DFT (r2SCAN) gives TlTaWO6 (space group Ima2) a calculated band gap of 3.74 eV.
r²SCAN+rVV10 gives Al2ClF5 (space group Cmcm) a calculated band gap of 4.40 eV.
hybrid DFT (HSE06) predicts that Li2PbYbF6 (space group Fm-3m) has a calculated band gap of 2.78 eV.
HSE06+D3 predicts that ZrGeBr6 (space group R-3) has a calculated band gap of 2.40 eV.
r²SCAN+rVV10 predicts that ZrAsTe (space group Immm) has a calculated band gap of 0.00 eV.
r²SCAN+U gives FeGe3O8 (space group Cmmm) a calculated band gap of 0.92 eV.
hybrid DFT (HSE06) gives K2Na2TeO5 (space group C2) a calculated band gap of 3.66 eV.
hybrid DFT (HSE06) gives CsLi3Hg2S4 (cesium lithium mercury sulfide) (space group Cmme) a calculated band gap of 2.37 eV.
DFT (r2SCAN) predicts that NbNi2Si2 (niobium nickel silicide) (space group I4/mmm) has a calculated band gap of 0.00 eV.
hybrid DFT (HSE06) predicts that NaBiS2 (space group R-3m) has a calculated band gap of 2.12 eV. Experimentally, NaBiS2 (alloy, Fm-3m) has a band gap of 1.4 eV (nanostructure, optical absorption).
r²SCAN+U+rVV10 gives Tl4MnBr6 (thallium manganese bromide) (space group Im-3m) a calculated band gap of 2.79 eV.
hybrid DFT (HSE06) predicts that Sn2Rb2IF5 (space group Cm) has a calculated band gap of 4.46 eV.
hybrid DFT (HSE06) predicts that IrW2Te4I3 (space group P312) has a calculated band gap of 1.30 eV.
hybrid DFT (HSE06) gives Hg2S (space group Pnma) a calculated band gap of 1.02 eV.
DD-r²SCANH with spin-orbit coupling predicts that Cs2AgGaBr6 (cesium silver gallium bromide) (space group P4/mmm) has a calculated band gap of 1.55 eV.
hybrid DFT (HSE06) predicts that Tl2HgSnSe4 (thallium mercury tin selenide) (space group I-42m) has a calculated band gap of 1.26 eV. Measurements on it find a band gap of 1.26 eV.
r²SCAN+rVV10 predicts that KNi3PbS2 (potassium nickel lead sulfide) (space group R-3m) has a calculated band gap of 0.00 eV.
HSE06+D3 predicts that Mg3Se5I4 (space group C2) has a calculated band gap of 2.38 eV.
hybrid DFT (HSE06) predicts that NaLuO2 (sodium lutetium oxide) (space group R-3m) has a calculated band gap of 5.49 eV.
hybrid DFT (HSE06) predicts that Zr2Se5S (space group P-1) has a calculated band gap of 1.26 eV.
r²SCAN+U gives Ba3MnTc2O9 (barium manganese technetium oxide) (space group R-3m) a calculated band gap of 1.41 eV.
hybrid DFT (HSE06) gives Al4SiC4 (space group P63mc) a calculated band gap of 1.93 eV. In the lab, Al4SiC4 (P63mc) shows a band gap of 2.4 eV (hexagonal, single crystal, UV-Vis-NIR transmittance).
hybrid DFT (HSE06) predicts that vacancy-ordered double perovskite cesium chloroplatinate has a calculated band gap of 3.42 eV. As measured, it has an optical gap of 2.16 eV (powder).
DFT (PBE) gives CrB-type scandium monosilicide (spin-unpolarized) a calculated band gap of 0.00 eV. When ScSi (Cmcm) is measured, the band gap is 0 eV (metallic, no gap).